rVV10 predicts that SiSSe (Ima2) has a formation energy of -0.54 eV per atom. PBEsol predicts that Cu3CoMg4 (P4/mmm, No. 123) has a transverse speed of sound in a polycrystal of 2.911 km/s and an elastic Debye temperature of 394.7 K. PET-OMat-S (machine-learned potential) gives In2Ga5As6Sb (R3m) a lowest optical phonon at the zone centre (negative if imaginary) of 26.61 cm⁻¹. PBEsol predicts that Mn5Al (Cmmm) has a volume of 11.1 Å³ per atom. HSE06+D3(BJ) gives C10H10Cl4N2Zn (P21/c) (remark: doubtful: the cell isn't fully relaxed) a formation energy of -0.32 eV per atom. r2SCAN predicts that RhSrBaGe (R3m, No. 160) (biaxially strained by -3% in the (0001) plane) (remark: doubtful) has a mean Fermi velocity of 2.686 10⁵ m/s. BEEF-vdW gives cubic scandium dodecaboride (at a pressure of 3 GPa) a density of states within about 0.4 eV of the Fermi level of 0.081 states/eV per atom. PBEsol predicts that AuScTe2 (R-3m, No. 166) (at the lattice parameters of ScInTe2) has a calculated band gap of 0.00 eV. optPBE-vdW gives Ga4Al4P5As3 (P3m1) a formation energy of -0.51 eV per atom. Hartree-Fock gives V4MgCaO10 (Amm2, No. 38) a largest spin moment on one atom of 0.862 μB. r2SCAN predicts that GaCd2AgTe4 (I-42m, No. 121) has an electron effective mass of 0.09 electron masses. r2SCAN gives LiAgB2S4 (I-4) a hole mass (harmonic mean over directions) of 1.073 m_e. PBEsol predicts that NaGaCr2O8 (C2/m) (+3.6% biaxial strain in the (100) plane, other dimensions held) has an energy relative to the unstrained cell of 10.91 meV/atom and a mean in-plane stress, positive in tension of 3.656 GPa. HSE06 gives MgPb4S4Se (R3m) a calculated band gap of 0.82 eV. PBEsol gives PtCa2O4 (Cmmm, No. 65) an electron effective mass of 1.23 electron masses. PBEsol predicts that CsScTe2 (P63/mmc) has a bulk modulus of 32 GPa. r2SCAN gives GaAl6P4As3 (R3m, No. 160) a hole mass (harmonic mean over directions) of 0.318 m_e. r2SCAN gives tetragonal scheelite BiVO4 (I41/a) (-3% uniaxial strain along [001]) a hole mass (harmonic mean over directions) of 1.087 m_e, an energy relative to the unstrained cell of 4.745 meV/atom and a uniaxial stress, positive in tension of -4.019 GPa. rVV10 gives Sn2H2Cl4 (P21/c, No. 14) (at a pressure of 2 GPa) an electron effective mass of 1.06 electron masses. LDA gives CoIrRu4 (P3m1, No. 156) (-2.4% [11-20] uniaxial strain, lateral dimensions fixed) a magnetic moment of 0.17 μB per atom. PET-MAD-S 1.6 (machine-learned potential) predicts that WTeO6 (Cmmm) (+1.6% biaxial strain in the (100) plane) has a volume of 15.1 Å³ per atom. rigid-ion Morse (force field) gives Ti2ZrBa3O9 (Amm2, No. 38) (biaxially strained by -1% in the (001) plane) (remark: doubtful) a volume of 13.3 Å³ per atom. r2SCAN gives TiV3Rh12 (Im-3m) a density of states within about 0.4 eV of the Fermi level of 0.664 states/eV per atom. r2SCAN50 gives Ca3GeO (Imma, No. 74) (+2.25% axial strain in the [010] direction) a calculated band gap of 2.31 eV. Experimentally, Ca3GeO (Imma) has an optical gap of 0.8 eV (from a Tauc plot for a direct gap, at room temperature, by diffuse reflectance, on a pressed powder). HSE06 gives PbCd4Se5 (I-4) a calculated band gap of 2.17 eV. vdW-DF2 predicts that Ta2Mg2O7 (Fd-3m, No. 227) (remark: without LO-TO splitting) has a highest zone-center phonon of 896 cm⁻¹. r2SCAN gives Hg8SeS3Te4 (C2) a volume of 31.0 Å³ per atom. PBEsol gives Al3GaY3P7 (R3m, No. 160) (at the lattice parameters of In3GaAl3P7) (remark: doubtful) a hole mass (harmonic mean over directions) of 2.152 m_e. PBEsol gives PbHgSeTe (P3m1) a volume of 36.4 Å³ per atom. r2SCAN-L predicts that AlSiO3 (P-31m, No. 162) (biaxially strained by +1.5% in the (0001) plane) has a hole mass (harmonic mean over directions) of 0.914 m_e, an energy relative to the unstrained cell of 5.679 meV/atom and a mean in-plane stress, positive in tension of 6.194 GPa. LC-ωPBE gives Al6SbAs5 (R3, No. 146) a volume of 23.1 Å³ per atom. PBEsol gives CaBa2SeO6 (Fm-3m, No. 225) a shear modulus (Hill average) of 71.82 GPa, a Young's modulus (Hill average) of 180.3 GPa, an elastic constant C11 of 231.4 GPa, an elastic constant C12 of 68.15 GPa and an elastic constant C44 of 65.93 GPa.